First-principles data

crystal, symmetry, functional, result, expt.
dicalcium nitride, P-3m1, r²SCAN+rVV10, unscreened plasma energy of the conduction electrons 2.87 eV; minimum unscreened plasma energy over polarizations 0.93 eV; lowest bulk plasmon energy 1.50 eV; onset of interband transitions 2.02 eV; width of the transparent region above the plasmon frequency 0.53 eV; solar absorptance at zero transmittance 66 %, Ca2N (R-3m): plasma energy 2.78 eV (Drude-Lorentz fit to reflectivity)
Nb4C2SbS, P-6m2, r²SCAN, unscreened plasma energy of the conduction electrons 4.60 eV; minimum unscreened plasma energy over polarizations 3.81 eV; lowest bulk plasmon energy 21.37 eV; plasmonic quality factor −ε1/ε2 at 633 nm 0.42; solar absorptance at zero transmittance 37 %; daylight transmission at 10 nm thickness 26 %, -
Ba2RhPtSn4 intermetallic, Amm2, r²SCAN, unscreened plasma energy of the conduction electrons 4.09 eV; minimum unscreened plasma energy over polarizations 3.17 eV; lowest bulk plasmon energy 11.75 eV; solar absorptance at zero transmittance 50 %; daylight transmission at 10 nm thickness 37 %; energy width ΔE of the hyperbolic window 0.00 eV, -
La3AgAl2 intermetallic, P4/mmm, r²SCAN, unscreened plasma energy of the conduction electrons 3.30 eV; lowest bulk plasmon energy 11.63 eV; plasmonic quality factor −ε1/ε2 at 633 nm 0.42; solar absorptance at zero transmittance 39 %; daylight transmission at 10 nm thickness 22 %; energy width ΔE of the hyperbolic window 0.00 eV, -
La2CuAg3Sn4 intermetallic, P-4m2, r²SCAN, unscreened plasma energy of the conduction electrons 4.34 eV; minimum unscreened plasma energy over polarizations 3.19 eV; lowest bulk plasmon energy 12.31 eV; plasmonic quality factor −ε1/ε2 at 633 nm 0.02; solar absorptance at zero transmittance 42 %; daylight transmission at 10 nm thickness 25 %, -
Mo2Rh6Pt intermetallic, C2/m, r²SCAN, unscreened plasma energy of the conduction electrons 4.02 eV; minimum unscreened plasma energy over polarizations 3.76 eV; lowest bulk plasmon energy 9.58 eV; plasmonic quality factor −ε1/ε2 at 633 nm 0.26; solar absorptance at zero transmittance 26 %; daylight transmission at 10 nm thickness 7 %, -
CaNi2GeP, I4mm, r²SCAN, unscreened plasma energy of the conduction electrons 4.70 eV; minimum unscreened plasma energy over polarizations 4.47 eV; lowest bulk plasmon energy 16.84 eV; solar absorptance at zero transmittance 46 %; daylight transmission at 10 nm thickness 42 %; energy width ΔE of the hyperbolic window 0.00 eV, -
Ta2NbIr3 intermetallic, Imma, r²SCAN, unscreened plasma energy of the conduction electrons 3.89 eV; minimum unscreened plasma energy over polarizations 3.04 eV; lowest bulk plasmon energy 14.51 eV; solar absorptance at zero transmittance 41 %; daylight transmission at 10 nm thickness 18 %; energy width ΔE of the hyperbolic window 0.00 eV, -
Rh5CuAl4 intermetallic, P4/mmm, r²SCAN, unscreened plasma energy of the conduction electrons 4.24 eV; minimum unscreened plasma energy over polarizations 3.62 eV; lowest bulk plasmon energy 19.70 eV; plasmonic quality factor −ε1/ε2 at 633 nm 0.12; solar absorptance at zero transmittance 43 %; daylight transmission at 10 nm thickness 28 %, -
ordered Hf0.5Ti0.5Sb0.5P0.5, P6_3mc, r²SCAN, unscreened plasma energy of the conduction electrons 2.34 eV; minimum unscreened plasma energy over polarizations 2.19 eV; lowest bulk plasmon energy 18.91 eV; solar absorptance at zero transmittance 48 %; daylight transmission at 10 nm thickness 27 %; energy width ΔE of the hyperbolic window 0.00 eV, -
Na3Tl5, I4/mmm, r²SCAN, unscreened plasma energy of the conduction electrons 6.34 eV; minimum unscreened plasma energy over polarizations 4.95 eV; lowest bulk plasmon energy 9.56 eV; plasmonic quality factor −ε1/ε2 at 633 nm 3.0; solar absorptance at zero transmittance 14 %; daylight transmission at 10 nm thickness 41 %, -
CaRu2GeSi, I4mm, r²SCAN, unscreened plasma energy of the conduction electrons 2.96 eV; minimum unscreened plasma energy over polarizations 2.04 eV; lowest bulk plasmon energy 19.23 eV; solar absorptance at zero transmittance 50 %; daylight transmission at 10 nm thickness 32 %; energy width ΔE of the hyperbolic window 0.00 eV, -
NbMn4Rh intermetallic, F-43m, r²SCAN, unscreened plasma energy of the conduction electrons 1.85 eV; lowest bulk plasmon energy 10.12 eV; solar absorptance at zero transmittance 39 %; daylight transmission at 10 nm thickness 16 %; interband ε2 averaged over 800–2500 nm 51, -
RhPdAgSn intermetallic, F-43m, r²SCAN, unscreened plasma energy of the conduction electrons 6.02 eV; plasmonic quality factor −ε1/ε2 at 633 nm 0.25; solar absorptance at zero transmittance 40 %; daylight transmission at 10 nm thickness 35 %; interband ε2 averaged over 800–2500 nm 17, -
Zr3RhAu2Zn3 intermetallic, P-62m, r²SCAN, unscreened plasma energy of the conduction electrons 3.14 eV; minimum unscreened plasma energy over polarizations 2.28 eV; lowest bulk plasmon energy 13.79 eV; solar absorptance at zero transmittance 44 %; daylight transmission at 10 nm thickness 20 %; energy width ΔE of the hyperbolic window 0.00 eV, -
Nb4GeC2, Cmcm, r²SCAN, unscreened plasma energy of the conduction electrons 3.23 eV; minimum unscreened plasma energy over polarizations 2.86 eV; lowest bulk plasmon energy 21.39 eV; plasmonic quality factor −ε1/ε2 at 633 nm 0.03; solar absorptance at zero transmittance 41 %; daylight transmission at 10 nm thickness 20 %, -